Crystal & Space group & System & Method & Remark & Result & measured \\
\hline
RbK2Cl3 & P-3m1 & - & GGA-PBEsol & - & atomic volume 31.9 Å3/atom & - \\
Zr$_3$Te$_3$SSe$_2$ & Cm & - & LDA & - & calculated bandgap 0.00 eV & - \\
Zr2Ta5NbO12 & P1 & - & SevenNet-0 (machine-learned potential) & - & bulk modulus B$_0$ 113 GPa & - \\
TaNb$_2$C$_3$ & P$\bar{6}$m2 & - & HSE & doubtful: it includes the strain energy of another functional's geometry & E$_{form}$ -0.23 eV atom⁻¹ & - \\
NiTe & R$\bar{3}$m & +2% uniaxial strain along [1-100] & PBEsol+DMFT & - & max. long-lived d moment (PM state) 0.078 μ_B; largest instantaneous d-electron local moment 1.009 μ_B; quasi-particle mass in units of the bare band mass 1.329 & - \\
HfO$_2$ & Pca2$_1$ & -2% biaxial strain in the (100) plane & GGA-PBEsol & - & lowest q = 0 optical phonon frequency ν$_{opt}$ (minus sign if imaginary) 129.3 cm-1; lattice thermal conductivity at 300 K, averaged over x, y and z 13.71 W/m·K; directionally averaged lattice thermal conductivity at 300 K without isotope scattering 13.76 W/m·K & unstrained HfO2 (monoclinic, P21/c): thermal conductivity 1.14 W/(m K) \\
TiTaNb$_2$W$_4$ & C2/m & - & PET-OMat-S (machine-learned potential) & - & atomic volume 16.9 Å3/atom & - \\
SC16 GaAs & Pa-3 & - & GGA-PBEsol & - & atomic volume 20.8 Å3/atom & GaAs (F-43m): volume 22.59 Å³/atom (diffraction) \\
Li3TaO4 & C2/m & - & WC & - & E$_{form}$ -2.60 eV atom⁻¹ & - \\
MgCN$_2$ & P6$_3$/mmc & +2.25% shear strain between [1-100] and [0001] & r²SCAN & - & energy relative to the unstrained structure 0.084 meV atom⁻¹; shear stress 0.116 GPa & - \\
LiAuS & Cmme & - & r²SCAN & - & cell length a 6.189 Å; cell parameter along the b axis 6.860 Å; c-axis length 5.417 Å; volumetric mass density 6.814 g cm⁻³; avg. NN distance r$_{NN}$ 2.388 Å; average distance between Au and its 2 nearest neighbours 2.330 Å & - \\
MoN & P63/mmc & +1% uniaxial strain along [0001] & r²SCAN & - & mean density of states in a window of roughly ±0.2 eV centred on E$_F$ 0.353 states/eV per atom; energy relative to the unstrained structure 1.979 meV atom⁻¹; σ$_{uniaxial}$ (tensile > 0) 6.417 GPa & - \\
ordered Si$_{0.5}$Ge$_{0.5}$O$_2$ & P1 & - & HSE06+BSE & - & exciton binding energy (lowest direct state) 1.306 eV; first bright exciton energy E$_X$ 5.332 eV; 589 nm refractive index with excitonic contributions included 1.678 & - \\
InS & R3m & - & r²SCAN+D3(BJ) & - & volumetric mass density 4.623 g cm⁻³; avg. NN distance r$_{NN}$ 2.521 Å; cell length a 3.870 Å; c-axis length 24.40 Å; ⟨d$_{NN}$⟩ (S site, 3-fold coordination) 2.521 Å & InS (Pnnm): density 5.18 g/cm³ \\
Li2CuGaF6 & C2/m & - & PBEsol+D3(BJ) & - & CBM effective mass 0.85 mₑ & - \\
MgZn4Se2Te3 & R3m & on the lattice of MgCd4Se2Te3 & HISS & - & calculated bandgap 1.34 eV & - \\
SrCa$_3$Ge$_2$O$_8$ & Pm & - & HSE & - & calculated bandgap 4.47 eV & - \\
Sc$_2$PN & P4/mmm & - & MS-PBEl & - & atomic volume 15.6 Å3/atom & - \\
CsCl-type CoAl & - & - & r²SCAN & - & cell length a 2.823 Å; volumetric mass density 6.340 g cm⁻³; avg. NN distance r$_{NN}$ 2.445 Å; minimum first-shell distance around Co 2.445 Å; maximum first-shell Co–neighbour separation r$_{max}$ 2.445 Å & a = 2.864 Å (β, CsCl type), density 6.14 g/cm³ (B2, from lattice parameters) \\
Li$_2$MgHgAs$_2$ & P$\bar{4}$m2 & - & PET-OMAD-S (machine-learned potential) & without LO-TO splitting & top zone-centre optical mode 354 cm-1 & - \\
Cs$_2$TeCl$_4$I$_2$ & I4/mmm & at 4.5 GPa & r²SCAN & without LO-TO splitting & top zone-centre optical mode 288 cm-1 & - \\
Ga$_2$SiSe & I$\bar{4}$2d & +1% biaxial strain in the (100) plane, other dimensions held & GGA-PBEsol & doubtful & static k value 16.8 & - \\
Y$_3$MoRu$_4$ & P4/mmm & - & PET-OMat-S (machine-learned potential) & - & lowest q = 0 optical phonon frequency ν$_{opt}$ (minus sign if imaginary) 51.01 cm-1 & - \\
ScLaNi$_4$ & F$\bar{4}$3m & - & GGA-PBEsol & - & E$_{form}$ -0.39 eV atom⁻¹ & - \\